First-principles data

Within r2SCAN+SOC, the neutral point defect V_{Ag} in cubic AgF6Te (Fm-3m, no. 225) (32-site supercell) is found to have an average DOS within approximately ±0.4 eV of the Fermi level of 0.194 states/eV per atom.
The point defect Ge_{Al} (site 1 of 7) in monoclinic Al7AsGaP7 (Cm, no. 8) (1 out of 14) was studied in HSE06, where its calculated largest Eg near the Fermi energy equals 1.572 eV and its calculated HOMO-LUMO energy gap ΔEHL equals 0.000 eV.
Within PET-OMat-S (machine-learned potential), the neutral point defect Sr_{i} in tetragonal PbSr3Te4 (P4/mmm, no. 123) (32-atom supercell, referenced to the pure elements) is found to have a defect formation energy of -0.38 eV.
As measured, LuNaS2 (R-3m) has a volume of 21.49 Å³/atom (293 K, diffraction). tetragonal LuNaS2 (I41/amd, no. 141) was studied in PET-OMAD-S+D3(BJ) (machine-learned potential), where its atomic volume equals 19.9 Å^3/atom.
Within r2SCAN, tetragonal Al4CuMo (P4/mmm, no. 123) is found to have an atomic volume of 17.0 Å^3/atom.
tetragonal AgAu4Pd4 (I4/mmm, no. 139) was studied in PET-MAD-S 1.6 (machine-learned potential), where its min. optical phonon freq. at Γ (imag. as negative) equals 73.17 cm⁻¹.
The point defect Be_{Pd} in orthorhombic PdSe2 (Pbca, no. 61) (1 out of 8) was studied in PBEsol, where its calculated HOMO-LUMO energy gap ΔEHL equals 0.000 eV.
Cu2CdGeS4 (I-42m) was studied in MACE-MPA-0 (machine-learned potential), where its formation energy equals -0.41 eV atom⁻¹.